Al1 Mo1 Nb1 Ti1 (No. 216); GGA-PBE (remark: without LO-TO splitting); maximum zone-center phonon frequency (no LO-TO splitting) 321 cm-1
Sn3Ge5 (P3m1), at 1 GPa; r2SCAN meta-GGA; mean atomic volume 27 Å3/atom
C7 Hf1 Si6 (No. 160); GGA-PBE; computed band gap 1.0 eV
cubic CsSnCl3 (Pm-3m); GGA-PBEsol; mean atomic volume 33 Å3/atom [experiment: volume 33.35 Å³/atom (diffraction)]
Hf1 Se4 V1 (No. 10), +0.75% biaxial strain parallel to (100); GGA-PBEsol; net magnetization 0.2 μB/atom
K2MoCl6 (Fm-3m); HSEsol; computed band gap 0.0 eV
SrPbZr2O6 (Pmm2), -0.8% biaxial strain in the (010) plane; GW (G0W0 from PBEsol); computed min. direct gap 4.446 eV
GeSiO4 (Cmmm), -2% uniaxial strain along [100]; GW (G0W0 from PBE); computed min. direct gap 5.690 eV
F2 H1 Li1 (No. 166), +1% biaxial strain parallel to (0001); GGA-PBE; strain perpendicular to the (0001) plane -0.278 %
4H-SiC (No. 186); GGA-PBE; mean atomic volume 10 Å3/atom [experiment: SiC (R3m): volume 10.34 Å³/atom (diffraction)]
S10 Ta3 V1 (No. 99), external pressure of 4 GPa; vdW-DF-cx; net magnetization 0.0 μB/atom
Al1 Ga1 Se3 (No. 12); r2SCAN meta-GGA (remark: doubtful: it includes the strain energy of another functional's geometry); E_f -0.8 eV per atom